First-principles data

- Ca2 Cd1 Ge1 O5 (space group No. 25), +4.5% [100]/[001] shear strain: DFT-PBE E<sub>strained</sub> − E<sub>unstrained</sub> 0.968 meV atom⁻¹, shear stress τ 0.353 GPa
- LiIrAu (space group Imma): DFT-PBEsol lattice parameter along the a axis 4.874 angstrom, lattice parameter c 7.783 angstrom, density 12.76 g/cm3, mean nearest-neighbour (NN) spacing 2.677 angstrom, distance from iridium to the closest atom in its first coordination shell 2.437 angstrom, longest Ir–X distance (X = first-shell neighbor) 2.668 angstrom
- Ga2 H2 Sr1 (space group No. 164): WC (remark: doubtful: it includes the strain energy of another functional's geometry) formation energy -0.44 eV per atom
- PbTiO3 (space group R3m): GW (G0W0@LDA) calculated bandgap energy 3.58 eV
- Se4 Sn1 Zr1, 2D sheet, +1.5% in-plane biaxial strain: DFT-HSE06 IP 6.55 eV
- Ba3 Nb2 O12 Sr1 Zr2 (space group No. 107): DFT-PBE density of electronic states g(E) within roughly 0.4 eV on either side of the Fermi level 0.196 states/eV per atom
- As2 Ba1 Mn2 (space group No. 139), +2% biaxial strain parallel to (110): DFT-PBEsol density of electronic states g(E) within roughly 0.2 eV on either side of the Fermi level 0.186 states/eV per atom, maximum spin magnetic moment on a single atom 3.150 Bohr magnetons, E<sub>strained</sub> − E<sub>unstrained</sub> 5.435 meV atom⁻¹, avg. in-plane stress (+ = tension) 2.026 GPa; vs experimental value: unstrained As2 Ba1 Mn2 (ThCr2Si2 type, I4/mmm): ordered moment 3.9 μB (for Mn)
- O1 P2 Si2 (space group No. 36), +1% biaxial strain parallel to (001): DFT-PBE calculated bandgap energy 1.55 eV